Simulation summary

Q: What does r²SCAN give for Cu7Zn7In (space group P21/m) (no spin)?
A: The E<sub>form</sub> is -0.10 eV/atom.

Task: estimate the r²SCAN result for SrIr<sub>5</sub>Ge<sub>3</sub> (space group No. 129).
Answer: computed bandgap 0.00 eV

Q: What does r²SCAN give for the (001) NdRuSi<sub>2</sub> surface (space group No. 11)?
A: The surface energy γ is 1.46 J/m^2.

Task: estimate the r²SCAN result for BaTiP<sub>2</sub> (space group No. 122).
Answer: calculated density 3.69 g cm⁻³ and cohesive energy E<sub>c</sub> 4.41 eV/atom

Q: What does r²SCAN give for SrMn2AlAsO3 (space group I4mm)?
A: The calculated density is 5.15 g cm⁻³ and the cohesive energy E<sub>c</sub> is 4.94 eV/atom.

Q: What does r²SCAN give for the (001) surface of HfZr2Ta2Al2Si (space group Cmcm)?
A: The vacuum work function is 3.67 eV.

Q: What does r2SCAN+U give for MgNiZrO<sub>4</sub> (space group No. 13)?
A: The E<sub>form</sub> is -2.83 eV/atom.

Task: estimate the AFQMC on cohesion (against r2SCAN) result for AgPF<sub>6</sub> (space group No. 225).
Answer: change in cohesive energy on going from DFT to auxiliary-field QMC -0.04 eV/atom

Task: estimate the r²SCAN result for ScZrO<sub>2</sub> (space group No. 166).
Answer: K<sub>0</sub> 154 GPa

Q: What does PBEsol+DMFT at 600 K with a fixed double counting, paramagnetic give for Ti<sub>2</sub>Nb<sub>7</sub>WSe<sub>16</sub> (space group No. 187) (double counting: fixed, bands: pbesol, kelvin: 600)?
A: The charge gap of the paramagnetic DMFT solution is 0.0 eV, the correlation-induced mass enhancement calculated with DMFT is 2.49, the Sommerfeld parameter γ per f.u. in dynamical mean-field theory (DMFT) is 159.1 mJ/(mol K²), the largest long-lived local moment of the paramagnet along a single axis from dynamical mean-field theory is 0.88 μ_B and the largest equal-time local moment along one axis in DMFT is 1.69 μ_B.

Q: What does GGA-PBEsol give for the (110) surface of CaCeEuYBi2Au2O12 (space group P1)?
A: The surface energy γ is 0.59 J/m^2.

As measured, ScVO4 (I41/amd) has a bulk modulus of 178 GPa (zircon, 300 K, high-pressure powder XRD).
Task: estimate the r²SCAN result for zircon-type ScVO<sub>4</sub> (space group No. 141).
Answer: K<sub>0</sub> 165 GPa

Task: estimate the r²SCAN result for GdPaO<sub>4</sub> (space group No. 166).
Answer: rigidity modulus 91 GPa and modulus of elasticity 237 GPa

Q: What does HSE give for LiMnF<sub>4</sub> (space group No. 14)?
A: The computed lowest direct bandgap is 4.28 eV, the calculated density is 3.43 g cm⁻³ and the energy above the lowest-energy combination of other phases is -13 meV atom⁻¹.

Q: What does r2SCAN+U give for MnIrO<sub>4</sub> (space group No. 109)?
A: The computed bandgap is 0.00 eV.

Task: estimate the GGA-PBEsol result for Hf<sub>2</sub>Co<sub>2</sub>H (space group No. 64) (remark: the magnetic order is undecided).
Answer: net magnetic moment μ 0.00 μB/atom

Task: estimate the r2SCAN+rVV10 result for BaW<sub>2</sub>P<sub>2</sub>Se<sub>2</sub> (space group No. 25).
Answer: calculated density 7.63 g cm⁻³, energy above the lowest-energy combination of other phases 268 meV atom⁻¹ and cohesive energy E<sub>c</sub> 5.27 eV/atom

Q: What does r2SCAN+rVV10 give for CrSeS (space group No. 12)?
A: The max. atomic moment is 2.43 μ_B, the μ<sub>0M</sub> is 0.44 T, the unsigned degree of spin polarisation at E<sub>F</sub> is 58 % and the energy change from FM to the most stable non-FM ordering is 16 meV per magnetic atom.

Q: What does r²SCAN give for HfMnB4 (space group Cmmm)?
A: The K<sub>0</sub> is 237 GPa.

Task: estimate the r2SCAN+rVV10 result for MnTiTe<sub>2</sub> (space group No. 194).
Answer: net magnetic moment μ 0.00 μB/atom

Q: What does r²SCAN give for the (01-14) SrYMgZr<sub>2</sub>N<sub>5</sub> surface (space group No. 156)?
A: The surface energy γ is 1.19 J/m^2.

Task: estimate the r²SCAN result for CoAlO<sub>3</sub> (space group No. 161).
Answer: calculated density 5.24 g cm⁻³, energy above the lowest-energy combination of other phases 12 meV atom⁻¹ and cohesive energy E<sub>c</sub> 5.67 eV/atom

Task: estimate the r²SCAN result for the (102) VCrGaN surface (space group No. 62).
Answer: surface energy γ 1.68 J/m^2

Task: estimate the r²SCAN result for NbMoO<sub>2</sub> (space group No. 14) (remark: the magnetic order is undecided).
Answer: max. atomic moment 0.14 μ_B, μ<sub>0M</sub> 0.03 T, unsigned degree of spin polarisation at E<sub>F</sub> 11 % and energy change from FM to the most stable non-FM ordering 3 meV per magnetic atom